KCuNpS3 (Cmcm): calculated and measured properties

### Volume
| source | value | notes |
|---|---|---|
| r2SCAN | 23.8 Å³/atom | calculated |
| HSE06 | 24.07 Å³/atom | calculated |
| lab | 23.42 Å³/atom | 296 K, diffraction |